As2 Cd4 S1 [P3m1], (11-20)-oriented surface, film thickness 11.1 Å by r2SCAN -> theoretical energy gap 0.77 eV
chalcopyrite CdSnSb$_2$, $\mathrm{Au_{Cd}}$, doped at 1 in 8, biaxially strained by +0.75% in the (001) plane by r2SCAN -> theoretical E$_{LUMO}$ − E$_{HOMO}$ 0.000 eV
Ge1 Se2, $\mathrm{V_{Se}}^{0}$ in a sheet, 36 atoms per supercell by PBE -> workfunction 5.08 eV
Ga2 In2 Se3 Te1 [P3m1], $\mathrm{Se_{Te}}^{0}$, supercell size: 32 atoms, reference: pure elements by PET-OMat-S+D3(BJ) (machine-learned potential) -> defect formation energy -0.67 eV
Br1 Cl1 Li2 [P4/mmm], (110)-oriented surface, film thickness 10.7 Å by PBE -> specific surface energy 0.08 J/m²
TiSnS2Te2 [P3m1], neutral Te vacancy (next to 3 Ti), 24-atom cell, from the pure elements by PET-OMat-S (machine-learned potential) (remark: doubtful: it includes the strain energy of another functional's geometry) -> defect formation energy 1.41 eV
c-Si, (111)-oriented surface, H-terminated 15.7 Å slab by LDA (remark: doubtful: it includes the strain energy of another functional's geometry) -> surface energy γ relative to the bulk crystal and gas-phase H$_2$ 0.104 J/m²
In3PAsSb [Cm], (010) surface, 6.5 Å film by PET-MAD-S 1.6 (machine-learned potential) -> specific surface energy 0.59 J/m²
Co1 Ni2 Si6 [C2/m], $\mathrm{Si_{Co}}^{0}$, 36 atoms per supercell by PBEsol -> density of states N(E) averaged over approximately E$_F$ ± 0.4 eV 0.275 states/eV per atom
Ca8Bi3SbO2 [Amm2] by LDA -> average volume per atom 24.7 Å³ per atom
O8 Sb1 Ta1 Y2 [P2] by PBE (remark: doubtful) -> hole eff. mass (directional harmonic avg.) 3.641 m_e
Br3 Cd1 Cs1 [P6$_3$/mmc], (10-10)-oriented surface, film thickness 20.5 Å by TPSS -> theoretical energy gap 3.28 eV [measured: bulk Br3 Cd1 Cs1 (P63/mmc): optical gap 4.1 eV (experimental value quoted from earlier work)]
Hf3Zr2C5 [R-3m] by LAK -> density of states N(E) averaged over approximately E$_F$ ± 0.4 eV 0.126 states/eV per atom
Sn [Cmcm] by GFN1-xTB (tight binding) -> average volume per atom 34.5 Å³ per atom [measured: Sn (I41/amd): volume 27.05 Å³/atom (diffraction)]
Bi5SbSeTe8 [Cm] by PET-OMat-S+D3(BJ) (machine-learned potential) -> polycrystalline shear modulus in the Voigt-Reuss-Hill approximation 17.84 GPa, E$_{VRH}$ 46.48 GPa, ν (Hill average) 0.302
Ge4 Mo1 V1 [P2$_1$/m] by PBE -> density of states N(E) averaged over approximately E$_F$ ± 0.4 eV 0.453 states/eV per atom